Simulation summary

- CoRhAs₂ (#26): hybrid DFT (HSE06) calculated band gap 0.0 eV
- Y₃AlO₆ (#146), at 9 GPa: PBE0@PBE calculated band gap 7.2 eV
- C₁₈H₁₆N₂S₄ (#2): DFT (LDA) calculated band gap 0.4 eV
- Pt₂Cu₃Al₅ (#123), +1.2% uniaxial strain along [110]: hybrid DFT (HSE06) calculated band gap 0.0 eV
- SrMgO4 (C2), +1.5% biaxial strain in the (100) plane: DFT (r2SCAN) calculated band gap 3.2 eV
- C₃ClN (#11), at 3 GPa: DFT (LDA) calculated band gap 3.2 eV
- FeCo2Al3 (I4/mmm), I4/mmm order with 67% unlike pairs: hybrid DFT (HSE06) calculated band gap 0.0 eV
- CS₂ (#15): r²SCAN+D3(BJ) calculated band gap 3.0 eV
- UAsS (#139): PBEsol+SOC (remark: doubtful) calculated band gap 0.0 eV; vs measured: UAsS (P4/nmm): band gap = 0 eV (a metal, no gap)
- HfZrPt₂AlBi (#82), +2% uniaxial strain along [001], other dimensions held: DFT (PBEsol) calculated band gap 0.9 eV
- Ru₃Pt₂NiAl₂ (#123), +5.4% shear strain between [001] and [110]: mBEEF calculated band gap 0.0 eV
- h-TiAl₂: N12 calculated band gap 0.0 eV
- YGaH₆ (#225): LAK calculated band gap 2.4 eV
- Pd₃Zn₈ (#12): hybrid DFT (HSE06) calculated band gap 0.0 eV
- Ir₂Cu₂Al₃ (#107): DFT (PBEsol) calculated band gap 0.0 eV
- Cu₂GaFeO₄ (#187): r²SCAN+rVV10 calculated band gap 0.6 eV; vs measured: CuGa0.5Fe0.5O2 (alloy, delafossite, R-3m): optical gap = 3.4 eV (film, direct)